Simulation summary

Calculations on a 2D sheet of NiC4N2H8O4 in C2/m, no. 12 (2 layers) with rVV10 yield a magnetic moment of 0.1 Bohr magnetons per atom.

Calculations on a sheet of FeCuO in P4/nmm (1 layer) with LDA (remark: not the ground state) yield a magnetic moment of 0.7 Bohr magnetons per atom.

Calculations on a (11-20)-oriented NaGdSe2 surface in R-3m, no. 166 (4.1 Å film) with PBEsol+D3(BJ)+U+SOC yield a magnetic moment of 1.7 Bohr magnetons per atom.

Calculations on a (11-20)-oriented V3PO7 surface in R3m, no. 160 (4.0 Å film) with PBEsol yield a magnetic moment of 0.5 Bohr magnetons per atom.

With HISS, we obtain for a (110)-oriented Co3PdNi2 surface in P4/mmm, no. 123 (7.1 Å film) (remark: doubtful: the cells may be in different spin or electronic states, so their differences needn't come from the stated change) a magnetic moment of 1.4 Bohr magnetons per atom.

Calculations on KLiMnCl6 in P312, no. 149 with PBEsol yield a magnetic moment of 0.3 Bohr magnetons per atom.

Calculations on CuGeO3 in C2/m with EV93 (remark: not the ground state) yield a magnetic moment of 0.2 Bohr magnetons per atom.

With PBEsol, we obtain for a (0001) slab of V3Ru2Fe2 (about 12 Å thick (on the ordered crystal's own axes), with Cu for the outermost Fe) a magnetic moment of 0.2 Bohr magnetons per atom.

Calculations on a (11-20)-oriented MnMoP2 surface in P63/mmc, no. 194 (6.4 Å film) with PBEsol (remark: doubtful) yield a magnetic moment of 0.1 Bohr magnetons per atom.

Calculations on a (001)-oriented PdNi4Cu4 surface in I4/mmm, no. 139 (5.3 Å film) with HSE06 yield a magnetic moment of 0.4 Bohr magnetons per atom.

Calculations on erbium chromite in Pnma, no. 62 with SCAN+rVV10 yield a magnetic moment of 1.2 Bohr magnetons per atom.

With PBEsol, we obtain for a (110)-oriented CoNiCu surface in P4mm, no. 99 (3.5 Å film) a magnetic moment of 0.8 Bohr magnetons per atom.

With PBEsol, we obtain for a (100) slab of V4Rh5 (about 8 Å thick ({110} on the underlying cubic axes), with Co for the outermost Rh) a magnetic moment of 0.1 Bohr magnetons per atom.

Calculations on the (111) surface of Tl2ReCl6 in Fm-3m (11.2 Å film) with BLYP (remark: not the ground state) yield a magnetic moment of 0.3 Bohr magnetons per atom.

Calculations on a (001)-oriented AgCuF3 surface in Pnma, no. 62 (11.0 Å film) with MGGAC (remark: doubtful) yield a magnetic moment of 0.2 Bohr magnetons per atom.

With r2SCAN-L, we obtain for TiVO4 in I41md a magnetic moment of 0.2 Bohr magnetons per atom.

With HSE06, we obtain for a (100)-oriented LiEuO2 surface in Pnma, no. 62 (5.6 Å film) a magnetic moment of 1.5 Bohr magnetons per atom.

Calculations on FeCoB in Ima2, no. 46 with PBEsol yield a magnetic moment of 1.0 Bohr magnetons per atom.

Calculations on a (11-20)-oriented Pt3Ni4 surface in R3m, no. 160 (6.6 Å film) with PBEsol yield a magnetic moment of 0.6 Bohr magnetons per atom.

When CaIrO3 (Cmcm) is measured, the saturation moment per atom is 0.008 μB (polycrystal, 5 K, SQUID magnetometry). With PBEsol, we obtain for post-perovskite calcium iridate a magnetic moment of 0.1 Bohr magnetons per atom.

With r2SCAN, we obtain for Mn2GaB2 in Cmmm, no. 65 (remark: doubtful: the cells may be in different spin or electronic states, so their differences needn't come from the stated change) a magnetic moment of 0.9 Bohr magnetons per atom.

With MS0, we obtain for MnReFe4Al6 in C2/m, no. 12 a magnetic moment of 0.4 Bohr magnetons per atom.

Calculations on Pt4NiAg in P4/mmm, no. 123 with LDA yield a magnetic moment of 0.2 Bohr magnetons per atom.

With PBEsol, we obtain for a (0001)-oriented Mn2Fe4Ni surface in R-3m, no. 166 (13.9 Å film) a magnetic moment of 0.7 Bohr magnetons per atom.